| Formula | Space group | Case | Method | Remark | Formation energy from the elements [eV per atom] | experiment |
|---|---|---|---|---|---|---|
| V₂MoO₈ | C2/m | - | GGA-PBEsol | - | -2.18 | - |
| Y3FeInS7 | P63 | - | r²SCAN | - | -1.68 | - |
| Ti₃Ru₂In₃ | P6̄2m | - | optPBE-vdW | - | -0.30 | - |
| C₄H₆Cl₁₀Si₄ | P1̄ | - | rVV10 | - | -0.84 | - |
| ZnPb₄S₃Se₂ | I4/mmm | - | PET-OMAD-S (machine-learned potential) | - | -0.48 | - |
| CaSO₃ | P2₁/c | - | GGA-PBEsol | - | -2.27 | CaSO3 (phase not stated): formation enthalpy = -1156 kJ/mol (298 K) |
| Nb3Mo2CrC2N4 | Cm | - | r²SCAN+rVV10 | - | -0.61 | - |
| ZrMo2S8 | C2/m | - | DFT-LDA | doubtful: it includes the strain energy of another functional's geometry | -0.78 | - |
| MnNi₄Ge₆ | I4̄2m | - | HSE | - | -0.16 | - |
| PbCd₃Se₂S₂ | P1 | P1 atomic arrangement with 50% mixed pairs | r²SCAN | doubtful: it includes the strain energy of another functional's geometry | -0.66 | - |
| TeP₂O₆F₂ | P3̄ | - | SevenNet-l3i5+D3(BJ) (machine-learned potential) | - | -1.98 | - |
| CdSc₂Ni | P4/mmm | - | BEEF-vdW | - | -0.39 | - |
| Zr₂MoGe₂ | P4/mbm | - | revTPSS | doubtful: it includes the strain energy of another functional's geometry | -0.82 | - |
| FeAl₂ | Fddd | - | PET-OMat-S (machine-learned potential) | - | -0.30 | FeAl2 (P-1): formation enthalpy = -18.9 kcal/mol (298 K) |
| TaNbCN | Cm | - | r²SCAN | - | -0.97 | - |
| Mn₃Co₄Si | I4/mmm | - | PET-OMat-S (machine-learned potential) | - | -0.26 | - |
| Ga₂NP | Pmma | - | SCAN | doubtful: it includes the strain energy of another functional's geometry | -0.04 | - |
| YMn2Al2 | I4/mmm | - | MACE-MPA-0 (machine-learned potential) | not the ground state | -0.21 | - |
| Sc4AgNi2Mg | R-3m | - | PET-OMat-S (machine-learned potential) | - | -0.25 | - |
| SnSb₄Te₇ | P3̄m1 | - | HSE | doubtful: it includes the strain energy of another functional's geometry | -0.15 | formation enthalpy = -202.4 kJ/mol (powder, 298 K, EMF of concentration cells) |
| Pb₈S₅SeTe₂ | P2/m | - | PET-MAD-S 1.6 (machine-learned potential) | - | -0.63 | - |
| Zr₃MnPd₄ | P4/mmm | - | GGA-PBEsol | - | -0.57 | - |
| LaPdCuGa | R3m | - | GGA-PBEsol | - | -0.56 | - |
| IrCo₂PtSi₄ | Pmmm | - | PET-OMat-S (machine-learned potential) | - | -0.27 | - |